Within r²SCAN, EuGeSi in P-3m1 is found to have an E<sub>f</sub> of -0.6 eV per atom.
Ruddlesden–Popper Cs<sub>3</sub>Cd<sub>2</sub>Cl<sub>7</sub> was studied in PBE, where its ρ equals 3.64 g cm⁻³, its decomposition energy (negative if stable) equals 4 meV/atom and its crystal binding energy relative to isolated atoms equals 2.76 eV per atom.
In the lab, NaMnSi2O6 (C2/c) shows a volume of 10.60 Å³/atom (diffraction). Within PBE, NaMnSi<sub>2</sub>O<sub>6</sub> pyroxene is found to have a V/N of 11 Å3/atom.
Within HSE06, potassium bromoplatinate (K<sub>2</sub>PtBr<sub>6</sub>) in R-3 is found to have a calculated direct band gap of 2.23 eV.
magnesium selenide (MgSe) in P4<sub>2</sub>/mnm was studied in r²SCAN, where its V/N equals 27 Å3/atom.
sulvanite-type copper niobium sulfide was studied in r²SCAN, where its ρ equals 4.14 g cm⁻³, its decomposition energy (negative if stable) equals -60 meV/atom and its crystal binding energy relative to isolated atoms equals 4.46 eV per atom.
Ce2FeCo3 in R-3m (no spin) was studied in PBE, where its compression modulus equals 141 GPa.
Within r²SCAN, Zn<sub>3</sub>MnS<sub>4</sub> in I-42m is found to have a maximum magnetic moment on an individual atom of 4.19 μB, a saturation magnetization of 0.00 T and an E(lowest non-FM order) − E(FM) of -6 meV per magnetic atom.
V<sub>2</sub>MoO<sub>8</sub> in P-3m1 was studied in r²SCAN+rVV10, where its E<sub>f</sub> equals -2.3 eV per atom.
MgMnCl<sub>4</sub> in Fdd2 was studied in r²SCAN+U+rVV10, where its net magnetization equals 0.0 μB per atom.
Within r²SCAN+U, Be<sub>3</sub>Mn<sub>3</sub>S<sub>2</sub>O<sub>12</sub> in Ia-3d is found to have a ρ of 4.34 g cm⁻³ and a decomposition energy (negative if stable) of 357 meV/atom.
Measurements on Fe2O3 (α, corundum, R-3c) find an ordered moment of 5 μB (for Fe, approximate, neutron diffraction). Measurements on Fe2O3 (γ) find a saturation magnetisation of 0.52 T (298 K). Within r²SCAN+U, Rh2O3(II)-type iron sesquioxide in Pbcn is found to have a maximum magnetic moment on an individual atom of 3.90 μB, a saturation magnetization of 0.00 T and an E(lowest non-FM order) − E(FM) of -214.5 meV per magnetic atom.
YPt<sub>3</sub>Ga<sub>2</sub> in P6mm was studied in r²SCAN, where its net magnetization equals 0.0 μB per atom.
Within r²SCAN, Gd<sub>2</sub>Fe<sub>6</sub>Be<sub>11</sub> in R-3m is found to have a V/N of 11 Å3/atom.
When CuGaSe2 (I-42d) is measured, the volume is 21.76 Å³/atom (293 K, diffraction). copper gallium selenide (CuGaSe<sub>2</sub>) in Pmc2<sub>1</sub> was studied in HSE06, where its V/N equals 22 Å3/atom.
Within r²SCAN+U, iron(III) antimonate (FeSbO<sub>4</sub>) in I4<sub>1</sub>md is found to have a net magnetization of 0.0 μB per atom.
Pb<sub>7</sub>Te<sub>2</sub>Cl<sub>10</sub> in Pm was studied in PBE, where its E<sub>f</sub> equals -1.0 eV per atom.
scheelite-type LuVO4 in I41/a was studied in r²SCAN, where its E<sub>f</sub> equals -3.2 eV per atom.
As measured, CuScS2 (P3m1) has a band gap of 2.05 eV (powder, diffuse reflection spectroscopy). CuScS<sub>2</sub> in P3m1 was studied in DD-r²SCANH with spin-orbit coupling, where its calculated energy band gap equals 1.8 eV.
Within r²SCAN, CaBiO<sub>2</sub>Br in I4mm is found to have a calculated energy band gap of 2.7 eV.
Within r²SCAN, hexalithium uranate (Li<sub>6</sub>UO<sub>6</sub>) in R-3m is found to have a net magnetization of 0.0 μB per atom.
strontium monoaluminate (SrAl<sub>2</sub>O<sub>4</sub>) in I-4 was studied in r²SCAN, where its net magnetization equals 0.0 μB per atom.
TlY<sub>2</sub>F<sub>7</sub> in P2<sub>1</sub>/m was studied in PBE, where its calculated energy band gap equals 3.6 eV.
Na<sub>2</sub>ZrSnS<sub>4</sub> in Cmmm was studied in HSE06, where its calculated direct band gap equals 1.23 eV.
Within HSE06, La<sub>4</sub>N<sub>3</sub>F<sub>3</sub> in Pmma is found to have a calculated direct band gap of 1.02 eV.
CaMo<sub>2</sub>O<sub>7</sub> in P-1 was studied in r²SCAN, where its V/N equals 16 Å3/atom.
Ta<sub>3</sub>V<sub>3</sub>IrAu in R3 was studied in r²SCAN, where its V/N equals 16 Å3/atom.
Within PBE, K<sub>3</sub>Tl<sub>3</sub>Cr<sub>2</sub>Se<sub>6</sub> in P-62m is found to have a V/N of 33 Å3/atom.
In the lab, BaAl4 (I4/mmm) shows a density of 3.54 g/cm³ (X-ray density). BaAl<sub>4</sub> in I4/mmm was studied in r²SCAN, where its ρ equals 3.45 g cm⁻³, its decomposition energy (negative if stable) equals -106 meV/atom, its crystal binding energy relative to isolated atoms equals 3.56 eV per atom and its DOS at the Fermi level equals 0.23 per eV per atom.
RbNaCdTe<sub>2</sub> in I-4m2 (element: Rb) was studied in a learned potential, harmonic, on a structure that the potential relaxed and DFT didn't, where its minimum optical mode frequency at Γ from a machine-learning force field (MLFF, imaginary modes negative) equals 49 cm-1, its ω<sub>max</sub>(Γ) (MLIP, no LO-TO splitting) equals 218 cm-1, its lowest phonon frequency at cell-doubling wavevectors from a machine-learning potential (negative if imaginary) equals 17 cm-1, its MLIP minimum phonon frequency ω<sub>min</sub> (negative if imaginary, otherwise 0) equals 0 cm-1, its MLIP maximum phonon frequency equals 225 cm-1 and its ⟨ω<sub>ph</sub>⟩ (ML potential) equals 102 cm-1.
Within PBE, Zr<sub>5</sub>ZnSn<sub>3</sub> in P6<sub>3</sub>/mcm is found to have a net magnetization of 0.0 μB per atom.
Within r²SCAN, NaRuGe<sub>4</sub> in I4/mcm is found to have a V/N of 20 Å3/atom.